DFT-LDA predicts that InPt4Fe3 [Pmmm, no. 47] (constrained to the Fe3Pt4Al lattice) has a density of states within about 0.2 eV of the Fermi level of 0.707 states/eV per atom, a spin polarisation near the Fermi level of -39.84 %, a largest spin moment on one atom of 2.778 μB, a magnetocrystalline anisotropy (positive for an easy axis) of -0.537 meV/atom, a magnetocrystalline anisotropy per volume (positive for an easy axis) of -6.498 MJ/m³ and an orbital moment of the most magnetic element of 0.062 μB.
DFT-LDA gives NiMnGe [P6_3/mmc, no. 194] a density of states within about 0.2 eV of the Fermi level of 0.647 states/eV per atom, a spin polarisation near the Fermi level of -11.26 %, a largest spin moment on one atom of 2.312 μB, a magnetocrystalline anisotropy (positive for an easy axis) of 0.021 meV/atom, a magnetocrystalline anisotropy per volume (positive for an easy axis) of 0.298 MJ/m³ and an orbital moment of the most magnetic element of 0.016 μB.
DFT (PBEsol) gives ZnIr3La4 [Pmm2, no. 25] a density of states within about 0.2 eV of the Fermi level of 0.645 states/eV per atom.
DFT-LDA gives ZrHf3C3N [Amm2, no. 38] a density of states within about 0.2 eV of the Fermi level of 0.184 states/eV per atom.
DFT (PBEsol) gives Au4MnSe4 [I-42m] a density of states within about 0.2 eV of the Fermi level of 0.449 states/eV per atom, a spin polarisation near the Fermi level of 39.86 %, a shear modulus (Hill average) of 12.26 GPa, a Young's modulus (Hill average) of 34.66 GPa, an elastic constant C11 of 75.55 GPa and an elastic constant C12 of 54.07 GPa.
DFT (PBEsol) gives GaTa2Si [P6_3/mmc, no. 194] a density of states within about 0.2 eV of the Fermi level of 0.530 states/eV per atom.
r2SCAN meta-GGA gives WMoRu5Ag [Amm2] (+1.6% biaxial strain in the (001) plane) (remark: doubtful: the average over energy may be far from the value at the Fermi level itself, and can even change the other way) a density of states within about 0.2 eV of the Fermi level of 0.747 states/eV per atom.
WC gives VCuAl [P4/nmm] (-0.5% biaxial strain in the (100) plane) a density of states within about 0.2 eV of the Fermi level of 0.556 states/eV per atom.
DFT-LDA gives PSe2 [R-3m, no. 166] a density of states within about 0.2 eV of the Fermi level of 0.440 states/eV per atom.
r2SCAN meta-GGA gives ordered RhPdSb0.5As0.5 [P4mm, no. 99] (uniaxially strained by +2% along [110], zero transverse strain) a density of states within about 0.2 eV of the Fermi level of 0.152 states/eV per atom, an energy relative to the unstrained cell of 4.535 meV/atom and a uniaxial stress, positive in tension of 4.218 GPa.
HSE06 hybrid DFT predicts that AlAu4Ag4 [Cm, no. 8] has a density of states within about 0.2 eV of the Fermi level of 0.241 states/eV per atom.
DFT (PBEsol) predicts that Pd5Ca [F-43m, no. 216] has a density of states within about 0.2 eV of the Fermi level of 0.699 states/eV per atom.
r²SCAN+SOC predicts that BiSnY4S2 [P2/m, no. 10] has a density of states within about 0.2 eV of the Fermi level of 0.326 states/eV per atom.
mBEEF predicts that CaFeSn2 [Cmcm] has a density of states within about 0.2 eV of the Fermi level of 0.563 states/eV per atom and a largest spin moment on one atom of 2.319 μB.
DFT (PBEsol) predicts that NaSr3Pd [I4mm] has a density of states within about 0.2 eV of the Fermi level of 0.810 states/eV per atom, a shear modulus (Hill average) of 8.77 GPa, a Young's modulus (Hill average) of 22.05 GPa, an elastic constant C11 of 38.78 GPa, an elastic constant C12 of 10.09 GPa and an elastic constant C13 of 7.55 GPa.
DFT-LDA predicts that tetragonal monostrontium ruthenate [I4/mcm, no. 140] (P = 3 GPa) has a density of states within about 0.2 eV of the Fermi level of 0.737 states/eV per atom, a spin polarisation near the Fermi level of -10.62 % and a largest spin moment on one atom of 0.826 μB. When SrRuO3 (Pnma) at ambient pressure is measured, the ordered moment is 1.4 μB (for Ru, neutron powder diffraction).
r2SCAN meta-GGA predicts that CeRu2As2 [I4/mmm] (+1% biaxial strain in the (001) plane) has a density of states within about 0.2 eV of the Fermi level of 1.555 states/eV per atom, a spin polarisation near the Fermi level of 65.03 % and a largest spin moment on one atom of 0.567 μB.
DFT-LDA predicts that Ga4CoSc5 [P4/mmm, no. 123] has a density of states within about 0.2 eV of the Fermi level of 0.489 states/eV per atom, a spin polarisation near the Fermi level of -4.05 % and a largest spin moment on one atom of 0.493 μB.
r2SCAN meta-GGA predicts that TaW3B4 [Amm2, no. 38] has a density of states within about 0.2 eV of the Fermi level of 0.318 states/eV per atom.
r2SCAN meta-GGA predicts that Ni3Cu3Co2 [Pm, no. 6] has a density of states within about 0.2 eV of the Fermi level of 0.701 states/eV per atom, a spin polarisation near the Fermi level of -57.61 % and a largest spin moment on one atom of 2.045 μB.
HSE06 hybrid DFT predicts that CrZr6Sb2 [P-62m, no. 189] has a density of states within about 0.2 eV of the Fermi level of 0.461 states/eV per atom.
SOGGA gives As2Te5 [C2/m, no. 12] (+2% biaxial strain in (100), no Poisson relaxation) a density of states within about 0.2 eV of the Fermi level of 0.153 states/eV per atom.
DFT (PBEsol) predicts that Nb2WMo4 [Fmm2] (+2.4% uniaxial strain along [010]) has a density of states within about 0.2 eV of the Fermi level of 0.551 states/eV per atom, an energy relative to the unstrained cell of 6.827 meV/atom and a uniaxial stress, positive in tension of 5.852 GPa.
r2SCAN meta-GGA gives CoTa2B2 [Immm, no. 71] a density of states within about 0.2 eV of the Fermi level of 0.518 states/eV per atom.
HSE06 hybrid DFT gives ordered Co2VSi1.5Ge0.5 [Amm2, no. 38] a density of states within about 0.2 eV of the Fermi level of 0.168 states/eV per atom, a spin polarisation near the Fermi level of -78.32 % and a largest spin moment on one atom of 2.331 μB.
HSE06 hybrid DFT gives AlAg4Sc5 [P4/mmm, no. 123] a density of states within about 0.2 eV of the Fermi level of 0.536 states/eV per atom.
DFT-LDA gives ordered Sn0.5Ge0.5Pb2 [Cm, no. 8] (P = 2 GPa) a density of states within about 0.2 eV of the Fermi level of 0.207 states/eV per atom.
mTASK predicts that RhPtW6 [P4/mmm, no. 123] has a density of states within about 0.2 eV of the Fermi level of 0.787 states/eV per atom.
r2SCAN meta-GGA gives Y4Ru4Ga [C2/m] a density of states within about 0.2 eV of the Fermi level of 0.733 states/eV per atom, a shear modulus (Hill average) of 33.86 GPa, a Young's modulus (Hill average) of 91.21 GPa, a Poisson's ratio (Hill average) of 0.347, a longitudinal speed of sound in a polycrystal of 4.486 km/s and a transverse speed of sound in a polycrystal of 2.172 km/s.
DFT (PBEsol) gives Ga3Co2Zr3 [P-62m, no. 189] a density of states within about 0.2 eV of the Fermi level of 0.584 states/eV per atom.
DFT (PBEsol) predicts that NbZrSi2Sb2 [P4mm, no. 99] (constrained to the ZrNbSi2As2 lattice) has a density of states within about 0.2 eV of the Fermi level of 0.233 states/eV per atom, a shear modulus (Hill average) of 135.8 GPa, a Young's modulus (Hill average) of 337.0 GPa, an elastic constant C11 of 330.1 GPa, an elastic constant C12 of 159.0 GPa and an elastic constant C13 of 150.3 GPa.
r2SCAN meta-GGA predicts that AlIn2Cd3 [Cmmm, no. 65] (-1.2% (001) biaxial strain) has a density of states within about 0.2 eV of the Fermi level of 0.357 states/eV per atom and a mean in-plane stress, positive in tension of -0.916 GPa.